DFT results

- spinel ZnGa2O4, +1.2% uniaxial strain parallel to [111]: GGA-PBEsol cell length a 8.369 Å, ρ 6.093 g cm⁻³, nearest-neighbor distance averaged over all atoms 1.984 Å, shortest Zn nearest-neighbour distance 1.975 Å, d_max from Zn to its first coordination shell 1.986 Å, ⟨ε⊥⟩ -0.295 % [experiment: unstrained ZnGa2O4 (Fd-3m): density = 6.1544 g/cm³; unstrained ZnGa2O4 (spinel, Fd-3m): a = 8.32 Å]
- trigonal ordered W0.5Mo0.5N [P3m1], +1.5% uniaxial strain parallel to [0001]: GGA-PBEsol cell length a 2.887 Å, unit-cell edge length c 6.405 Å, ρ 11.06 g cm⁻³, nearest-neighbor distance averaged over all atoms 1.998 Å, shortest N nearest-neighbour distance 1.987 Å, d_max from N to its first coordination shell 2.062 Å
- tetragonal K2HgO2 [I4/mmm], +1% uniaxial strain parallel to [110]: GGA-PBEsol cell length a 3.909 Å, unit-cell edge length c 13.92 Å, ρ 4.852 g cm⁻³, nearest-neighbor distance averaged over all atoms 2.237 Å, shortest O nearest-neighbour distance 1.980 Å, d_max from O to its first coordination shell 1.980 Å [experiment: unstrained K2HgO2 (I4/mmm): a = 3.92, c = 13.974 Å (diffraction)]
- monoclinic SnGa4Se7 [Pc], +1% uniaxial strain parallel to [001]: r²SCAN cell length a 7.645 Å, cell parameter along the b axis 6.733 Å, unit-cell edge length c 13.28 Å, ρ 4.824 g cm⁻³, nearest-neighbor distance averaged over all atoms 2.430 Å, shortest Sn nearest-neighbour distance 2.776 Å [experiment: SnGa4Se7 (Pc): a = 7.577, b = 6.666, c = 13.023 Å (293 K, X-ray diffraction, on the paper's own axes); unstrained SnGa4Se7 (monoclinic, Pc): density = 5.009 g/cm³ (single crystal, X-ray density)]